Computed values

| Formula | Space group | Case | Method | Remark | Result | lab value |
|---|---|---|---|---|---|---|
| AsInMg10 | Amm2, no. 38 | - | DFT (PBE) | - | N(E) within ~0.4 eV of EF 0.401 states/eV per atom | - |
| L10 FeNi | - | - | DFT (PBE) | - | N(E) within ~0.4 eV of EF 0.769 states/eV per atom; spin polarisation in the vicinity of the Fermi level -30.34 %; maximum local spin moment 2.554 Bohr magnetons | FeNi (alloy, Fm-3m): ordered moment 2.6 μB (for Fe, neutron diffuse scattering) |
| AuPdSn2 | P-3m1, no. 164 | - | optB88-vdW | - | N(E) within ~0.4 eV of EF 0.373 states/eV per atom | - |
| CoNi2Si6 | P-3m1, no. 164 | neutral Si_Ni, periodic cell with 36 atoms | DFT (PBEsol) | - | N(E) within ~0.4 eV of EF 0.262 states/eV per atom | - |
| NTi | - | Nb_Ti, 6.25% Nb substitution | DFT-LDA | - | N(E) within ~0.4 eV of EF 0.405 states/eV per atom | - |
| MoSe4Ta | P-6m2, no. 187 | substitutional vanadium impurity at the Mo site, (0001)-oriented, in-plane biaxial strain of -0.75%, 1 of 4 sites doped | PBE+D3(BJ) | doubtful | N(E) within ~0.4 eV of EF 0.516 states/eV per atom | - |
| cubic Laves phase Al2Sc | - | - | DFT (PBE) | - | N(E) within ~0.4 eV of EF 0.552 states/eV per atom | - |
| 3R-NbS2 | - | Sb_Nb, 25% Sb substitution | r²SCAN+D3(BJ) | - | N(E) within ~0.4 eV of EF 0.392 states/eV per atom | - |
| Al6NbW | P4/mmm, no. 123 | neutral V_Al (next to 8 Al, 2 Nb and 2 W), periodic cell with 32 atoms | DFT (r2SCAN) | - | N(E) within ~0.4 eV of EF 0.213 states/eV per atom | - |
| Ir | - | Pt_Ir, site fraction 1/27 | DFT (r2SCAN) | - | N(E) within ~0.4 eV of EF 0.884 states/eV per atom | - |
| Al12MoNb2Ta | Pmmm, no. 47 | Ge_Al (site 6 of 6), 8.33% Ge substitution | revTPSS | - | N(E) within ~0.4 eV of EF 0.398 states/eV per atom | - |
| Ga3Ta2 | P4/m, no. 83 | In_Ga (next to 4 Ga and 8 Ta), site fraction 1/18 | DFT-LDA | - | N(E) within ~0.4 eV of EF 0.468 states/eV per atom | - |
| AuSn2In2 | C222 | - | DFT (PBEsol) | - | N(E) within ~0.4 eV of EF 0.398 states/eV per atom | - |
| Ga4NP3 | P-43m, no. 215 | - | optB88-vdW | doubtful | N(E) within ~0.4 eV of EF 0.044 states/eV per atom | - |
| S2Ta | - | Br_S in a sheet, +1% in-plane biaxial strain, 1 in 24 substituted | DFT (PBE) | - | N(E) within ~0.4 eV of EF 0.537 states/eV per atom | - |
| AuCuSn2 | P3m1, no. 156 | In_Sn (site 1 of 6), 5.56% In substitution | DFT (PBEsol) | - | N(E) within ~0.4 eV of EF 0.319 states/eV per atom | - |